Within QSGW, In₂Li₂GeSe₆ in Cc, No. 9 (structure from r2SCAN with the rVV10 vdW correction) is found to have a calculated energy band gap of 3.16 eV. Experiment gives In2Li2GeSe6 (Cc) a band gap of 2.3 eV.
Within vdW-DF-cx, cubic ZrBaO₃ in Pm3̄m, No. 221 is found to have a K_0 of 162 GPa.
Ag₂KPS₄ in I4̄2m, No. 121 was studied in PBE+D3, where its volume equals 21.9 Å^3/atom. In the lab, it shows a volume of 22.56 Å³/atom (diffraction).
Within rVV10, beta-FeB in Pnma, No. 62 is found to have a unit-cell parameter a of 5.434 Å, a lattice parameter b of 2.947 Å and a lattice parameter c of 4.007 Å. As measured, it has a = 5.51, b = 2.95, c = 4.06 Å (powder, room-temperature XRD, on the paper's own axes).
pyrochlore Ti₂Y₂O₇ was studied in r²SCANh (remark: the highest polar mode's), where its zone-center transverse-optic mode frequency ω_TO equals 555 cm⁻¹.
Ag₂RbSbS₄ in P3₂21, No. 154 was studied in LAK, where its volume equals 28.3 Å^3/atom. Experimentally, Ag2RbSbS4 (P3221) has a volume of 26.49 Å³/atom (diffraction).
CsH2PO4 in P21/m was studied in HSE06+D3, where its calculated energy band gap equals 7.23 eV.
Cr in Im3̄m, No. 229 was studied in BLYP, where its K_0 equals 162 GPa. In experiments on it, the bulk modulus is 160 GPa (bcc).